First-principles data

Compound & Symmetry & expt. & Theory & V/N [Å³/atom] \\
\hline
CoPt2Rb2Se4 & C2/m, No. 12 & - & r2SCAN+rVV10 & 26.2 \\
AgBZr & P-3m1, No. 164 & - & r2SCAN & 15.1 \\
AcCrH6Li & P-6m2, No. 187 & - & r2SCAN & 10.1 \\
AmCsTe3Zn & Cmcm, No. 63 & - & r2SCAN+rVV10 & 36.6 \\
Fe2ScZr6 & C2/m, No. 12 & - & r2SCAN & 20.4 \\
MoO12Rb2Ta3 & R-3m, No. 166 & - & r2SCAN & 15.7 \\
Cl5CuRbTl & C2/c, No. 15 & - & r2SCAN+U+rVV10 & 27.8 \\
Li3CeTh2Te6 & C2/m & - & r2SCAN+rVV10 & 29.6 \\
Cm2O2(CO3) & Cmcm & - & r2SCAN & 13.4 \\
AlAu6Ge2 & C2/m, No. 12 & - & r2SCAN & 18.2 \\
BaSrIrO4 & I4mm & - & r2SCAN & 14.6 \\
C6H4Cl2O2S & P2_1/c, No. 14 & volume 13.02 Å³/atom (100 K, diffraction) & r2SCAN+rVV10 & 12.5 \\
AsAuLa & P6_3/mmc, No. 194 & - & r2SCAN & 24.1 \\
Ba3MgO9Ru2 & P-3m1, No. 164 & - & r2SCAN & 13.1 \\
C3Mo2Tm2 & C2/m, No. 12 & - & r2SCAN & 14.3 \\
C2H5N11O2 & P-1, No. 2 & volume 10.44 Å³/atom (153 K, diffraction) & r2SCAN+rVV10 & 10.0 \\